Crystal; Space group; Case; Theory; Remark; Result; measured
Rh3Mn2O8H; R-3m; -; r²SCAN, by a search for non-collinear orders; -; net magnetic moment (non-collinear calculation) 0.00 μB per formula unit; -
(01-12)-oriented NiTiGe surface; P3m1; ISPIN = 1; r2SCAN; -; surface energy per unit area 2.16 J/m²; -
Nb2BiO7; P2_1/c; -; r²SCAN+rVV10; -; atomic volume 13.4 Å³/atom; -
Sc4C3; I-43d; -; AFQMC on cohesion (against r²SCAN); -; cohesive energy correction ΔE_coh from AFQMC -0.16 eV/atom; -
Ag3InGeO5; P-1; -; r²SCAN+rVV10; -; net magnetic moment μ 0.00 Bohr magnetons per atom; -
AlMo2B3O9; P-3c1; -; HSE06; -; net magnetic moment μ 0.00 Bohr magnetons per atom; -
Co3Ag3Sb4; Pm; -; r²SCAN+rVV10; -; E_f -0.01 eV/atom; -
RbSrFe3O6; P21; -; r²SCAN+U; -; "net magnetization μ₀M with unconstrained spin directions 0.00 T; resultant moment per magnetic site with spin orientations relaxed 0.00 μB"; -
Ag2CdGeS4; Pmn21; (120) surface; r2SCAN; perhaps lowered by a distortion; surface energy per unit area 0.25 J/m²; -
AlCsSe2; C2/c; -; SCAN; -; E_f -1.37 eV/atom; -
BiOF; I4_1md; -; r2SCAN; -; atomic volume 20.2 Å³/atom; BiOF (P4/nmm): volume 14.57 Å³/atom (diffraction)
Y2Mg2O5; P-1; no spin; r²SCAN+U; -; E_f -3.45 eV/atom; -
CaRuO5; Cc; -; r2SCAN; -; "ρ_calc 3.63 g/cc; energy above the lowest-energy combination of other phases 226 meV/atom; cohesive energy Ec 4.56 eV/atom"; -
(111)-oriented Al3MnCa2 surface; C2; -; r2SCAN; -; surface energy per unit area 1.02 J/m²; -
O-form P2O5; -; -; r2SCAN; -; ε∞ (r2SCAN) 2.44; -
(001)-oriented Ga4FeCuO8 surface; P-1; -; r²SCAN+U; -; surface energy per unit area 1.00 J/m²; -
Fe5CrC3; P2/m; -; PBEsol; -; E_f -0.02 eV/atom; -
CaAlO2; I41/a; -; r2SCAN; -; atomic volume 18.0 Å³/atom; -
AlFeCu2O5; P-1; -; r²SCAN+U; -; calculated lowest direct bandgap 0.63 eV; -
SnZrBi2S6; P2_1/m; -; r²SCAN+rVV10; -; "ρ_calc 5.38 g/cc; energy above the lowest-energy combination of other phases 64 meV/atom; cohesive energy Ec 4.11 eV/atom"; -
Mn2GeO4; I-42d; -; r2SCAN; -; "ρ_calc 4.49 g/cc; energy above the lowest-energy combination of other phases 17 meV/atom; cohesive energy Ec 5.00 eV/atom"; Mn2GeO4 (high-pressure form, orthorhombic, Pbam): density 5.69 g/cm³ (X-ray density, X-ray diffraction)
CrCs8As14O4; C2; start: HSE06; G0W0@HSE06; -; "min. Eg^dir (G0W0, HSE06 start) 2.25 eV; excess of the smallest direct quasiparticle bandgap over the fundamental one in one-shot GW from HSE06 0.03 eV"; -
arsenopyrite-type RhP2; -; -; r²SCAN+rVV10; -; E_f -0.75 eV/atom; -
(010)-oriented CoW2ScB3 surface; Cmcm; -; r2SCAN; -; workfunction 3.56 eV; -